Simulation summary

Task: estimate the r²SCAN+D4 result for a nanosheet of SbSeCl in #166 (5 ML) (remark: doubtful).
Answer: EA 5.37 eV

Task: estimate the mBEEF result for the N_B defect in Mg2Rh5B4 in #69 (x_N = 8.33%).
Answer: average DOS within approximately ±0.4 eV of the Fermi level 0.179 states/eV per atom

Q: What does DFT-PBEsol give for the neutral V_Pd defect (next to 8 Pd and 4 Zr) in ZrPd6Ga in #123 (32-atom simulation cell)?
A: The average DOS within approximately ±0.4 eV of the Fermi level is 0.460 states/eV per atom.

Task: estimate the SevenNet-l3i5 (machine-learned potential) result for the neutral V_S defect (next to 3 Mg and 3 Y) in MgY2S3 in #164 (24 atoms per supercell, pure elements as reference).
Answer: formation enthalpy 4.13 eV

Task: estimate the DFT-HSE06 result for the (11-20) surface plane of ZnHfN2 in #166 (5.0 Å slab).
Answer: EA 2.40 eV

Q: What does DFT-r2SCAN give for the (100) surface plane of CaZn2Sn2 in #139 (6.7 Å slab)?
A: The surface energy is 0.59 J m-2.

Q: What does DFT-HSE06 give for the Fe_Mg defect in MgLa2InN in #123 (1 of 6 replaced)?
A: The average DOS within approximately ±0.4 eV of the Fermi level is 0.308 states/eV per atom, the electron spin polarization in an energy window around EF is -1.99 %, the total magnetic moment per cell is 3.184 μB and the maximum site-projected spin moment is 3.030 μB.

Task: estimate the DFT-PBEsol result for the Ti_Sc defect in Sc2FeCo3 in #166 (1 of 8 replaced).
Answer: substitution energy E_sub 0.15 eV

Task: estimate the HISS result for the (101) surface plane of Nb2Pt in #140 (10.0 Å slab) (remark: doubtful: it includes the strain energy of another functional's geometry).
Answer: surface energy 2.75 J m-2

Task: estimate the rVV10 result for the (100) surface plane of TiSi in #65 (9.0 Å slab).
Answer: surface energy 1.74 J m-2

Q: What does DFT-HSE06 give for the Bi_Cd defect in Cd2Sn2PSb3 in #5 (x_Bi = 25%)?
A: The computed electronic gap between occupied and empty levels is 0.000 eV.

Task: estimate the DFT-PBEsol result for Ca2LaBiO6 in R-3.
Answer: average high-frequency dielectric constant 4.596 and polarization-averaged long-wavelength refractive index 2.144

Q: What does DFT-HSE06 give for the (100) surface plane of BaAuIn2Si in #107 (9.2 Å slab)?
A: The computed band gap is 0.00 eV.

Task: estimate the DFT-HSE06 result for the (11-20) surface plane of Y2BiTe in #166 (10.9 Å slab).
Answer: work function Φ 3.13 eV

Task: estimate the r²SCAN+D4 result for K2HF in #166.
Answer: computed band gap 4.07 eV

Q: What does BEEF-vdW give for a neutral Co vacancy (next to 4 Co and 8 Ni) in Co2Ni3Cu2 in I4mm (35-atom cell, from the pure elements) (remark: doubtful: it includes the strain energy of another functional's geometry)?
A: The formation enthalpy is 1.41 eV.

Q: What does PET-MAD-S 1.6 (machine-learned potential) give for the (110) surface plane of Sc2RhZn in #225 (11.5 Å slab)?
A: The surface energy is 1.44 J m-2.

Q: What does DFT (LDA) give for Ca3Ag3Ga in #2?
A: The average DOS within approximately ±0.4 eV of the Fermi level is 0.585 states/eV per atom.

Task: estimate the DFT (LDA) result for Sb substituting for Si in ZrSiS in P4/nmm (1 in 8) (remark: doubtful: it includes the strain energy of another functional's geometry).
Answer: substitution energy E_sub 1.46 eV

Q: What does MS1 give for the (010) surface plane of InGaTe3 in #14 (8.1 Å slab)?
A: The VBM depth below vacuum is 5.48 eV.

Q: What does DFT-PBEsol give for Co substituting for Mn in Mn2Al in I4/mmm (1 in 18)?
A: The average DOS within approximately ±0.4 eV of the Fermi level is 0.841 states/eV per atom.

Q: What does DFT (LDA) give for the (10-10) surface plane of Nb2Ru in #164 (15.6 Å slab) (remark: doubtful: it includes the strain energy of another functional's geometry)?
A: The surface energy is 2.88 J m-2.

Q: What does DFT-HSE06 give for Re substituting for Li (3-fold site) in Li2O in Pnma (3.12% Re)?
A: The computed maximum bandgap in the neighbourhood of the Fermi energy is 3.438 eV and the computed electronic gap between occupied and empty levels is 2.810 eV.
Experiment gives undoped Li2O (Fm-3m) a band gap of 8.0 eV.

Task: estimate the DFT-HSE06 result for TaNi2P2 in #164.
Answer: average DOS within approximately ±0.2 eV of the Fermi level 0.368 states/eV per atom